Calculated properties

HSE06+D3(BJ) gives a 2D sheet of AsI3 in P-31m (3 ML) a calculated direct gap Eg,dir of 2.719 eV. HSE predicts that the (100) surface of K2NiF4-type Cs2CdCl4 (slab thickness = 13.4 Å) has a calculated direct gap Eg,dir of 4.609 eV. HSE06+D3(BJ) predicts that SnO2 in P3121 has a calculated direct gap Eg,dir of 3.423 eV. Experimentally, SnO2 (rutile, P42/mnm) has a band gap of 3.8 eV (powder, UV-vis-NIR diffuse reflectance). RPBE gives the (0001) surface of α-quartz SiO2 in P3221 (slab thickness = 9.1 Å) a calculated direct gap Eg,dir of 3.910 eV. In experiments on bulk SiO2 (P42/mnm), the optical gap is 8.75 eV (single crystal, 290 K, optical absorption threshold). LDA predicts that a sheet of In2Ga2S3Te in Cm (2 layers) has a calculated direct gap Eg,dir of 0.856 eV. PBE0@PBE predicts that the (110) surface of ordered In0.5Ga0.5N in I-42d (slab thickness = 5.1 Å) has a calculated direct gap Eg,dir of 2.248 eV. Experimentally, In0.5Ga0.5N (alloy, wurtzite, P63mc) has a band gap of 1.75 eV (film, 295 K, optical absorption). GGA-PBE predicts that the (10-11) surface of Ta2VN3 in P-62m (slab thickness = 4.8 Å) (remark: doubtful: the gap is so narrow that the bands may be crossed or inverted) has a calculated direct gap Eg,dir of 0.193 eV. HSE06@PBE gives the (11-20) surface of Mg2AsI in R3m (8.9 Å film) a calculated direct gap Eg,dir of 2.120 eV. HSE06@PBE predicts that the (010) surface of BiSbSe3 in Cc (slab thickness = 7.5 Å) has a calculated direct gap Eg,dir of 1.875 eV. HSEsol predicts that the (110) surface of HgTe in F-43m (6.9 Å film) has a calculated direct gap Eg,dir of 1.377 eV. Experimentally, bulk HgTe (F-43m) has a band gap of 0 eV (a semimetal, at an unstated temperature). LDA predicts that a 2D sheet of SnO in Pmn21 (2 ML) has a calculated direct gap Eg,dir of 2.313 eV. Measurements on bulk SnO (P4/nmm) find a smallest direct gap of 2.5 eV. GGA-PBE gives the (100) surface of K2S3 in Cmc21 (slab thickness = 3.7 Å) a calculated direct gap Eg,dir of 1.804 eV.